DFT results

Hf2ZnAl (Pmmm); MACE-MPA-0 (machine-learned potential); cell volume per atom 18.3 Å3/atom
MoTiSiC3 (P3m1); DFT (r2SCAN); cell volume per atom 12.1 Å3/atom
Cu2BiBSe4 (No. 40); DFT (PBEsol); cell volume per atom 21.5 Å3/atom
Mn-Co-Ga compound MnCo2Ga3 (No. 123), at 4 GPa; DFT (PBEsol); cell volume per atom 11.6 Å3/atom
ordered Cd0.25Zn0.75Se (No. 115); hybrid DFT (HSE06); cell volume per atom 24.5 Å3/atom
ZnSnSSe (No. 186), -0.5% biaxial strain in the (0001) plane; rev-vdW-DF2; cell volume per atom 26.5 Å3/atom
C8H2F4O4 (No. 12), at 4.5 GPa; rVV10; cell volume per atom 9.8 Å3/atom
BaGe3Te4 (Pm), +0.75% biaxial strain in the (100) plane; PET-OMat-S (machine-learned potential); cell volume per atom 32.9 Å3/atom
CoAl7 (Fm-3m); r2SCAN+rVV10; cell volume per atom 14.6 Å3/atom
Ru-Co-Ni-Al compound Ru3CoNiAl5 (No. 99), at 12 GPa; r2SCAN+rVV10; cell volume per atom 11.9 Å3/atom
Ru-Rh-Ni compound Ru4RhNi (No. 156), at 7.5 GPa; hybrid DFT (HSE06); cell volume per atom 12.6 Å3/atom
barium zirconium titanium oxide (Ba4Zr3TiO12) (No. 123), at 6 GPa; rigid-ion Morse (force field); cell volume per atom 13.9 Å3/atom
Nb5W4 (I4/mmm), -1% biaxial strain in the (001) plane; OFR2; cell volume per atom 16.5 Å3/atom
Sc3CuO (P4/mbm); r2SCAN+D3(BJ); cell volume per atom 15.8 Å3/atom
C7H8N4Te (No. 4); r2SCAN+D3(BJ) (remark: doubtful: the cell isn't fully relaxed); cell volume per atom 11.0 Å3/atom
PdNi5Te6Se2 (R3m), at 1 GPa; DFT (PBEsol); cell volume per atom 20.3 Å3/atom
Pb (Pm-3n); DFT (PBEsol); cell volume per atom 30.6 Å3/atom; vs lab value: Pb (Fm-3m): volume 30.32 Å³/atom (diffraction)
W-Ru-Al compound WRu6Al5 (No. 65); PET-OMat-S (machine-learned potential); cell volume per atom 13.8 Å3/atom
Mn-Co-Al compound Mn2Co2Al7 (No. 12), -1% biaxial strain in the (001) plane; MACE-MPA-0 (machine-learned potential); cell volume per atom 13.3 Å3/atom
calcium titanium tin oxide (Ca2Ti2SnO8) (No. 12); hybrid DFT (HSE06); cell volume per atom 12.9 Å3/atom
ordered Mg0.4Zn0.6O (No. 44), -1.5% biaxial strain in the (001) plane; DFT (PBEsol); cell volume per atom 11.8 Å3/atom
barium uranium lead oxide (Ba2UPbO6) (No. 225); DFT (PBEsol); cell volume per atom 17.7 Å3/atom
ruthenium cobalt nickel silicide (RuCo2Ni2Si10) (No. 160), at 6 GPa; MS-B86bl; cell volume per atom 12.8 Å3/atom
alpha-strontium metasilicate (No. 15), -1.5% biaxial strain in the (010) plane; rigid-ion Morse (force field); cell volume per atom 15.2 Å3/atom; vs lab value: unstrained SrSiO3 (C2/c): volume 14.92 Å³/atom (293 K, diffraction)
W-Ir-Ag compound WIr4Ag3 (No. 139); r2SCAN+rVV10; cell volume per atom 15.2 Å3/atom
β-cristobalite-type germanium dioxide (No. 122); GAM; cell volume per atom 16.7 Å3/atom; vs lab value: GeO2 (P42/mnm): volume 9.22 Å³/atom (diffraction)
Ga5P2AsSb2 (No. 160); DFT (PBEsol); cell volume per atom 23.9 Å3/atom
calcium bismuth tantalum oxide (Ca2BiTaO6) (No. 12); DFT (PBEsol); cell volume per atom 13.8 Å3/atom
Ru (ruthenium), +1.5% uniaxial strain along [11-20]; WC; cell volume per atom 13.6 Å3/atom; vs lab value: unstrained Ru (P63/mmc): volume 13.57 Å³/atom (diffraction)
hexagonal zinc metatitanate, R-3 order with 25% unlike pairs; DFT (PBEsol); cell volume per atom 10.3 Å3/atom
Ti-Mo-Co compound Ti5MoCo4 (No. 123), +0.75% biaxial strain in the (001) plane; DFT (r2SCAN); cell volume per atom 13.6 Å3/atom
Rh2Ni3 (Immm), +1.5% biaxial strain in the (001) plane; PET-OMat-S (machine-learned potential); cell volume per atom 12.4 Å3/atom